DFT results

magnesium iodide (MgI₂) (space group R3̄m, rhombohedral)
functional: r2SCAN+D3(BJ)
calculated electronic band gap: 4.07 eV

LiMoOsAl (space group F4̄3m, cubic), (110) slab, d_slab = 4.3 Å
functional: r2SCAN+SOC
density of states within about 0.2 eV of the Fermi energy: 0.837 states/eV per atom

PbSn₃Te₄ (space group Cmmm, orthorhombic), neutral Te on the Sn site (Te_Sn) (site 1 of 2), 32-atom host supercell, chemical potentials taken from the elemental phases
functional: DFT-PBEsol
defect formation enthalpy ΔH_f: 1.56 eV

Rb₂LiRhBr₆ (space group P3̄m1, trigonal), (101̄0) slab, d_slab = 6.3 Å
functional: DFT-PBEsol
surface formation energy: 0.10 J m-2

ZrGe (space group Pnma), (001) surface, 8.1 Å film
functional: HSEsol
workfunction: 3.83 eV

ordered In₀.₆Al₀.₄P (space group C2/m, monoclinic), Zn replacing Al (Zn_Al), on 1 of 6 sublattice sites
functional: r2SCAN+rVV10
substitution energy: 1.05 eV

Al3BAs4 (space group Cm)
functional: evGW0@r2SCAN
calculated electronic band gap: 1.71 eV

VPdAu (space group I4mm, tetragonal), (110) slab, d_slab = 7.8 Å
functional: DFT (LDA)
workfunction: 4.68 eV

RbNaO (space group P4/nmm, tetragonal), (100) slab, d_slab = 8.1 Å
functional: SCAN
EA: 1.04 eV

Sc₂RuSn, thin film exposing the (110) face, thickness ≈ 9 Å, indices referred to the ordered cell, Fe substituted for the outermost Ru
functional: DFT-HSE06
calculated electronic band gap: 0.00 eV

Sr3SiO5 (space group P4/ncc)
functional: BLYP
remark: doubtful: it includes the strain energy of another functional's geometry
formation enthalpy: -3.22 eV/atom

TaV4Ni (space group Cmmm)
functional: DFT-PBEsol
density of states within about 0.4 eV of the Fermi energy: 1.172 states/eV per atom

Rh₅NiS₈ (space group I4̄m2, tetragonal), neutral Rh vacancy (V_Rh) (4-fold site), cell size N_atoms = 28
functional: PBEsol+DMFT
maximum dynamically screened moment of a d shell in the paramagnetic state: 0.277 μ_B
maximum equal-time d-shell moment: 1.311 μ_B

Cs₃K₂AgSb₂ (space group R3̄m, rhombohedral), Cd replacing Ag (Cd_Ag), on 1 of 4 sublattice sites
functional: DFT-HSE06
calculated maximum bandgap in the neighbourhood of the Fermi energy: 1.137 eV
maximum site-projected spin moment: 0.031 μ_B

CdZn₂S₃ (space group P31m, trigonal), (101̄0) slab, d_slab = 17.5 Å
functional: SG4
remark: doubtful: it includes the strain energy of another functional's geometry
surface formation energy: 0.35 J m-2

Cu₃NiSe₄ (space group P4̄3m, cubic)
functional: AM05
formation enthalpy: 0.00 eV/atom

RuBiSb (space group P2₁/c, monoclinic)
functional: MACE-MPA-0 (machine-learned potential)
mean atomic volume: 23.3 Å³ per atom

ZrTi4Co (space group P4/mmm), (101) surface, 11.4 Å film
functional: DFT-PBEsol
density of states within about 0.2 eV of the Fermi energy: 1.128 states/eV per atom
maximum site-projected spin moment: 0.029 μ_B

La₂ZnIrO₆ (space group P2₁/c, monoclinic), (010) slab, d_slab = 5.7 Å
functional: HSE12s
remark: doubtful: this k-mesh is coarse for a metal
EA: 3.61 eV

BaPbI, two-dimensional structure
functional: DFT-PBEsol
EA: 4.50 eV

Ag₂CuSnSe₄ (space group I4̄, tetragonal), (100) slab, d_slab = 11.7 Å
functional: GAM
remark: doubtful: it includes the strain energy of another functional's geometry
surface formation energy: 0.37 J m-2

In3As2Sb (space group P-3m1), neutral Cu interstitial, 24-atom cell, from the pure elements
functional: mBEEF
remark: doubtful: it includes the strain energy of another functional's geometry
defect formation enthalpy ΔH_f: -0.11 eV

LiOH (space group Ama2)
functional: DFT-r2SCAN
mean atomic volume: 7.6 Å³ per atom
measured: LiOH (P4/nmm): volume 9.08 Å³/atom (diffraction)

Ca₆S₅ (space group C2/m, monoclinic), Sb replacing S (Sb_S) (site 3 of 3), on 1 of 15 sublattice sites
functional: DFT-HSE06
remark: doubtful: it includes the strain energy of another functional's geometry
substitution energy: 2.86 eV

Sc₃Se₂S (space group Immm, orthorhombic)
functional: DFT-PBEsol
calculated electronic band gap: 0.00 eV

Ag₇Cu₃ (space group P4mm, tetragonal), (110) slab, d_slab = 4.0 Å
functional: DFT-PBEsol
surface formation energy: 1.26 J m-2

HfZrCGe (space group P-6m2), neutral Hf vacancy, 32-atom cell, from the pure elements
functional: r2SCAN+SOC
remark: doubtful: it includes the strain energy of another functional's geometry
defect formation enthalpy ΔH_f: 4.63 eV

Mn₃Ga (space group P2₁/m, monoclinic), Al replacing Ga (Al_Ga), on 1 of 8 sublattice sites
functional: DFT-r2SCAN
remark: doubtful: the cells may be in different spin or electronic states, so their differences needn't come from the stated change
total spin magnetic moment of the cell: 0.006 μ_B

KNaBeGeCl₆ (space group R3, rhombohedral)
functional: DFT-PBEsol
formation enthalpy: -1.45 eV/atom

Y₃PtAuAgIn₃ (space group P3, trigonal), neutral native Y interstitial (Yᵢ), cell size N_atoms = 27
functional: DFT-r2SCAN
max. displacement of host atoms: 0.832 Å

NbCoAl (space group Pnma, orthorhombic)
functional: MACE-MPA-0 (machine-learned potential)
arithmetic mean of the Voigt and Reuss shear moduli: 40.45 GPa
Hill Young's modulus E_H: 112.8 GPa
Poisson's ratio ν_H in the Hill approximation: 0.394
v_L (polycrystal): 5.802 km s⁻¹
v_t (polycrystal): 2.429 km s⁻¹
elastic Debye temperature θ_D: 335.9 K

La₂YScO₆ (space group Pm, monoclinic), neutral O vacancy (V_O) (site 6 of 6), 30-atom host supercell, chemical potentials taken from the elemental phases
functional: DFT-PBEsol
defect formation enthalpy ΔH_f: 6.22 eV